Computed values

orthorhombic Ti₃HfO₈ (C222, orthorhombic) by SevenNet-0 (machine-learned potential) -> volume per atom 12.4 A^3/atom
orthorhombic GaInSTe (Pmn2₁, orthorhombic), uniaxially strained by +1.5% along [100] by PBEsol -> volume per atom 25.1 A^3/atom
LaGa2 (P6/mmm) by r²SCAN -> volume per atom 23.9 A^3/atom [experiment: volume = 23.72 Å³/atom (293 K, diffraction)]
rhombohedral IrCo₂RuSi₈ (R3m, rhombohedral) by PET-OMat-S (machine-learned potential) -> volume per atom 14.2 A^3/atom